Calculated properties

RbUO3 (space group Pm-3m, cubic) was studied in PBEsol, where its volume equals 16.0 Å³/atom. When it is measured, the volume is 16.15 Å³/atom (diffraction).

BaAs (space group P-6m2, hexagonal) was studied in WC, where its theoretical smallest direct gap equals 0.839 eV.

V2Mn2C3 (space group C2/m) was studied in PET-OMat-S (machine-learned potential), where its lowest optical phonon at the zone centre (negative if imaginary) equals 217.1 cm⁻¹.

Within HSE12s, CaCu2Al (space group R-3m) is found to have a theoretical band gap of 0.00 eV.

Within SOGGA11, FeCoIn (space group P3m1, trigonal) (remark: doubtful: it includes the strain energy of another functional's geometry) is found to have a formation energy of 0.20 eV/atom.

Cu3AsS4 (space group P-43m) was studied in r²SCAN, where its volume equals 18.2 Å³/atom. In experiments on Cu3AsS4 (Pmn21), the volume is 18.27 Å³/atom (diffraction).

Pt2AgCu3Al2 (space group R3m, rhombohedral) was studied in r²SCAN, where its formation energy equals -0.42 eV/atom.

Zr4Pt2NiPd (space group P1) (P1 order with 67% unlike pairs) was studied in r²SCAN+rVV10, where its density of states within about 0.4 eV of the Fermi level equals 0.746 states/eV per atom.

Within BEEF-vdW, CsMnBr3 (space group P63/mmc, hexagonal) (biaxial ε∥ = +2%, (0001) plane) (remark: not the ground state) is found to have a largest spin moment on one atom of 4.460 μB, an energy relative to the unstrained cell of 2.132 meV/atom and a mean in-plane stress, positive in tension of 0.514 GPa. When unstrained CsMnBr3 (P63/mmc) is measured, the ordered moment is 3.3 μB (for Mn, neutron diffraction).

YbPd3B2 (space group P6/mmm, hexagonal) was studied in SG4, where its density of states within about 0.2 eV of the Fermi level equals 0.336 states/eV per atom.

NaCdF3 (space group R3c, rhombohedral) was studied in r²SCAN, where its volume equals 14.2 Å³/atom.

NiAuSb4 (space group P4/mmm, tetragonal) was studied in PBEsol (remark: doubtful: two programs disagree under PBEsol), where its extinction coefficient at 589 nm equals 4.536.

Within optB88-vdW, cadmoselite (CdSe) is found to have a volume of 30.0 Å³/atom. As measured, it has a volume of 28.05 Å³/atom (diffraction).

Within r²SCAN, VRh (space group Cmmm, orthorhombic) (biaxial ε∥ = -1%, (001) plane) is found to have a density of states within about 0.2 eV of the Fermi level of 0.559 states/eV per atom, a mean Fermi velocity of 3.139 10⁵ m/s, an energy relative to the unstrained cell of 4.284 meV/atom and a mean in-plane stress, positive in tension of -5.054 GPa.

Within SOGGA11, Ni6Ag2SnPb11 (space group Pm, monoclinic) (remark: doubtful: it includes the strain energy of another functional's geometry) is found to have a formation energy of -0.03 eV/atom.

Within HSE06, In3GaP3As (space group Cm, monoclinic) is found to have a theoretical smallest direct gap of 1.133 eV and a median energy of the optical transitions of 4.730 eV.

Within r²SCAN+D3(BJ), Ca3Bi3As2PS3 (space group Cm, monoclinic) is found to have a volume of 25.0 Å³/atom.

Within HSE06+D3(BJ), ZrTiSe2Te2 (space group P-3m1, trigonal) is found to have a theoretical band gap of 0.00 eV.

Sr2Au3Ag4 (space group Fmmm) was studied in HSE06, where its density of states within about 0.2 eV of the Fermi level equals 0.298 states/eV per atom.

Within TM, TiSe2 (space group P63/mmc) (remark: doubtful: it includes the strain energy of another functional's geometry) is found to have an energy relative to the R-3m structure of 120.7 meV/atom.

Within r²SCAN, CdPb3SSe3 (space group Amm2) (Amm2 order) is found to have a volume of 27.6 Å³/atom.

Chevrel-phase NpMo6Se8 (biaxial ε∥ = +1%, (0001) plane) was studied in PBEsol, where its density of states within about 0.4 eV of the Fermi level equals 0.658 states/eV per atom, its spin polarisation near the Fermi level equals 58.53 %, its largest spin moment on one atom equals 3.717 μB, its energy relative to the unstrained cell equals 1.550 meV/atom and its mean in-plane stress, positive in tension equals 1.296 GPa.

Within PET-OMAD-S (machine-learned potential), CdSn3Se4 (space group R-3m) is found to have a volume of 25.3 Å³/atom.

Within GW (G0W0@HSE06), alpha-nitrogen (N) is found to have a theoretical band gap of 14.20 eV. As measured, N2 (Pa-3) has an optical gap of 8.5 eV (film, 6 K, VUV absorption).

Within r²SCAN, MoWCr10 (space group P-1, triclinic) is found to have a density of states within about 0.4 eV of the Fermi level of 0.680 states/eV per atom.

Within rVV10, Nb4Se3S5 (space group Cm) (Cm order with 50% unlike pairs) is found to have a density of states within about 0.4 eV of the Fermi level of 0.568 states/eV per atom and an energy relative to the Cm order with 58% unlike pairs of 1.736 meV/atom.

CuTiO3 (space group Pnma, orthorhombic) was studied in PBEsol, where its reflectance at 589 nm equals 28.60 %, its refractive index at 589 nm equals 3.086, its extinction coefficient at 589 nm equals 0.769, its refractive index at 193 nm equals 1.930 and its extinction coefficient at 193 nm equals 1.332.

AlGaPbBr6 (space group R3, rhombohedral) was studied in vdW-DF-C09, where its theoretical smallest direct gap equals 2.789 eV.

Within PET-OMat-S (machine-learned potential), YTlSeTe (space group P-6m2, hexagonal) is found to have a volume of 32.3 Å³/atom.

Within HSE06, K2Au (space group P6/mmm, hexagonal) is found to have a volume of 35.9 Å³/atom.

Co6Zn3Al2Ga (space group Cmmm, orthorhombic) (keeping the Ir6Zn3Al2Ga lattice) was studied in HSE12, where its theoretical band gap equals 0.00 eV.

Within GW (G0W0@PBE), beta-BaCu2S2 is found to have a theoretical band gap of 0.81 eV. As measured, BaCu2S2 (α, Pnma) has a band gap of 2.3 eV.